Computed values

According to TPSS, gamma-LiV2O5 has a magnetic moment of 0.12 μB per atom.

According to PBE+D3(BJ), W2O3S3 (space group Cmm2) (uniaxially strained by +1% along [010], zero transverse strain) has a mean distance to the nearest neighbour of 1.988 Å, a shortest distance from W to its first shell of neighbours of 1.709 Å and a longest distance from W to its first shell of neighbours of 2.368 Å.

At the GFN1-xTB (tight binding) level, 10H-silicon carbide (space group P3m1) (uniaxial [0001] strain of +2%) shows a volume of 11.4 Å³ per atom. When unstrained SiC (P3m1) is measured, the volume is 10.34 Å³/atom (diffraction).

At the rVV10 level, TiPdS4 (space group P2/m) shows a bulk modulus of 43 GPa.

According to MACE-MPA-0 (machine-learned potential), Pb2CuHgO4 (space group P4/mmm) has a volume of 17.1 Å³ per atom.

According to revPBE, SnGe4Te5 (space group R3m) has a formation energy of -0.15 eV per atom.

At the r2SCAN level, KNiGa3O6 (space group P-1) shows a magnetic moment of 0.18 μB per atom.

According to r2SCAN, GeSiO4 (space group P63) (at 9 GPa) has a hole mass (harmonic mean over directions) of 1.899 m_e.

According to PBEsol, OsSnO (space group Pmn21) (+2.4% biaxial strain in the (001) plane) has a volume of 15.6 Å³ per atom.

At the HSE06@PBE level, AlBN2 (space group P3m1) (+3% biaxial strain in the (0001) plane) shows a calculated band gap of 5.12 eV.

At the PET-MAD-S 1.6 (machine-learned potential) level, titanium orthosilicate (space group F-43m) (under +3.6% shear between [110] and [001]) (remark: without LO-TO splitting) shows a highest zone-center phonon of 1058 cm⁻¹.

At the rSCAN level, ordered CdS0.5Se0.5 (space group P4/mmm) (remark: doubtful: the gap is so narrow that the bands may be crossed or inverted) shows a calculated smallest direct gap of 1.147 eV.